## CuBa$_2$Se$_3$ (#71)
HSE06 results
theoretical band gap: 0.0 eV

## 3R-tungsten disulphide (#160), uniaxial [11$\bar{2}$0] strain of +1%, laterally clamped
r²SCAN+rVV10 results
strain energy per atom: 1.361 meV/atom
stress along the uniaxial loading direction (positive for tension): 2.489 GPa

## Ca$_2$BaO$_3$ (#71)
rigid-ion Morse (force field) results
bulk modulus K: 86 GPa

## AlW$_5$ (#123), in the Cr$_5$Al lattice
HSE06 results
theoretical band gap: 0.0 eV

## Ge3S4Se2 (P3m1)
rVV10 results
remark: without LO-TO splitting
highest Γ-point phonon frequency: 358 cm⁻¹

## HfSnSi$_2$O$_8$ (#65)
r²SCAN results
bulk modulus K: 265 GPa

## SrPt3Ga2 (P6/mmm)
PBEsol results
elastic tensor component C$_{33}$: 284.7 GPa
elastic tensor component C$_{44}$: 61.00 GPa
isotropic Poisson ratio (VRH): 0.289
longitudinal sound velocity v$_l$ (polycrystalline): 4.372 km/s
polycrystalline transverse sound velocity: 2.381 km/s
Debye temperature from elastic wave velocities: 301.4 K

## gamma-molybdenum monocarbide (#187)
LDA results
lowest optical phonon frequency at Γ (imaginary shown as negative): 560.3 cm⁻¹

## 10H-ZnS (P63mc), -0.8% biaxial strain in the (0001) plane
r²SCAN results
remark: without LO-TO splitting
highest Γ-point phonon frequency: 346 cm⁻¹
experimental value: unstrained ZnS (F-43m): highest zone-centre phonon = 277.5 cm⁻¹ (16 K, Raman scattering)

## Sb$_2$S$_2$Se (#166)
rev-vdW-DF2 results
directional harmonic mean hole mass ⟨1/m$_h$*⟩⁻¹: 0.352 m_e
Hill-averaged shear modulus G$_H$: 23.48 GPa
aggregate Young's modulus Y (VRH): 58.08 GPa
elastic tensor component C$_{11}$: 91.16 GPa
elastic tensor component C$_{12}$: 28.33 GPa

## GaHg$_2$AgS$_4$ (#121), ε$_{biax}$ = +1% in the (001) plane
HSE06 results
lattice parameter a: 5.910 angstrom
c: 10.98 angstrom
crystallographic density D$_x$: 6.124 g/cc
mean distance to the closest neighbouring atom: 2.401 angstrom
shortest Hg–neighbor distance in the first coordination shell: 2.563 angstrom
maximum distance from Hg to its first-shell neighbors: 2.563 angstrom

## Ti$_2$CaSrO$_6$ (#146)
r²SCAN+D3(BJ)-ATM results
ω$_{max}$(Γ) of the simulation cell: 729.2 cm⁻¹
energy of mixing ΔE$_{mix}$ (reference states: CaTiO$_3$ and SrTiO$_3$, both in space group R$\bar{3}$): -0.186 meV/atom

## Ruddlesden-Popper Sr2TiO4 (I4/mmm), +1.5% shear strain between [001] and [110]
PET-OMat-S (machine-learned potential) results
average lattice thermal conductivity at 300 K: 4.411 W/(m K)
lattice contribution to the thermal conductivity normal to the c axis at 300 K: 5.093 W/(m K)
phonon thermal conductivity along the c-axis at 300 K: 3.049 W/(m K)
average lattice thermal conductivity of the isotopically pure crystal at 300 K: 4.421 W/(m K)
experimental value: Sr2TiO4 (I4/mmm): thermal conductivity = 2.9 W/(m K) (film, 200 nm, along c, 295 K, time-domain thermoreflectance)

## Cu$_2$ScLuO$_2$S$_2$ (#99)
r²SCAN results
remark: doubtful
electron band mass: 0.38 m_e

## Lu2PtO2 (I4/mmm), on the lattice of La2PtO2
WC results
density of states within about 0.2 eV of the Fermi energy: 0.081 states/eV per atom

## barium thioaluminate (#97)
MACE-MPA-0+D3(BJ) (machine-learned potential) results
elastic tensor component C$_{44}$: 25.45 GPa
isotropic Poisson ratio (VRH): 0.264
longitudinal sound velocity v$_l$ (polycrystalline): 5.007 km/s
polycrystalline transverse sound velocity: 2.837 km/s
Debye temperature from elastic wave velocities: 321.8 K

## B$_2$PAs (#115), at 4 gigapascals
HSE06 results
theoretical band gap: 1.8 eV

## CaPdGaGe (R3m)
r²SCAN results
density of states within about 0.2 eV of the Fermi energy: 0.418 states/eV per atom
average band velocity magnitude at E$_F$: 6.169 10⁵ m/s
orientationally averaged unscreened plasma frequency: 4.985 eV
Drude plasma frequency for light polarized in the basal plane: 5.365 eV
ω$_p$ ∥ c: 4.122 eV
ρ$_{0λ}$ averaged over transport directions: 14.27 10⁻¹⁶ Ω m²

## KGaGeSeS3 (P1)
HSE06 results
theoretical band gap: 3.6 eV

## RbKSiF$_2$Cl$_4$ (#8)
PBEsol results
volume: 24 Å³ per atom

## AlBiF$_6$ (#148)
SevenNet-l3i5 (machine-learned potential) results
elastic tensor component C$_{44}$: 35.03 GPa
isotropic Poisson ratio (VRH): -0.038
longitudinal sound velocity v$_l$ (polycrystalline): 2.955 km/s
polycrystalline transverse sound velocity: 2.127 km/s
Debye temperature from elastic wave velocities: 275.3 K

## RuMoTi$_2$ (#225)
PBEsol results
electron-phonon resistivity at 300 K: 9 micro-ohm cm

## RuRhMoW (#47)
PBEsol results
theoretical band gap: 0.0 eV

## Zn2SnSiN4 (I-4)
mBEEF results
theoretical band gap: 1.7 eV

## Ga$_2$Ag$_2$GeO$_6$ (#12), at 9 gigapascals
LDA results
theoretical direct band gap: 1.174 eV

## L12 Pt$_3$Cr, ε$_{biax}$ = +2.25% in the (110) plane
r²SCAN results
magnetic moment per atom: 0.8 Bohr magnetons per atom
experimental value: Pt3Cr (Pm-3m): net moment = 0.63 μB/atom (from the magnetisation, on an annealed alloy)

## Ti$_2$CN (#59)
PBEsol results
density of states within about 0.2 eV of the Fermi energy: 0.282 states/eV per atom

## AuCaF$_5$ (#2), ε$_{biax}$ = -1% in the (001) plane
r²SCAN results
remark: without LO-TO splitting
highest Γ-point phonon frequency: 603 cm⁻¹

## Sn$_2$YMg (#139)
PET-OMat-S (machine-learned potential) results
Hill-averaged shear modulus G$_H$: 30.52 GPa
aggregate Young's modulus Y (VRH): 77.09 GPa
elastic tensor component C$_{11}$: 88.25 GPa
elastic tensor component C$_{12}$: 49.92 GPa
elastic tensor component C$_{13}$: 28.03 GPa
elastic tensor component C$_{33}$: 99.87 GPa

## W$_4$Ti$_5$ (#164), in the V$_5$W$_4$ lattice
r²SCAN results
density of states within about 0.2 eV of the Fermi energy: 1.270 states/eV per atom

## Mo$_5$Ti (#123)
PBEsol results
phonon resistivity ρ$_{ph}$ perpendicular to c at T = 300 K: 5.453 micro-ohm cm
c-axis electron-phonon resistivity at 300 K: 6.971 micro-ohm cm
λ$_{ep}$: 0.244
electronic mean free path ℓ at 300 K: 15.88 nm

## AlInN2 (P-4m2)
r²SCAN+D4 results
orientationally averaged electronic relative permittivity ε$_r$,∞: 5.628
orientationally averaged refractive index in the long-wavelength limit: 2.372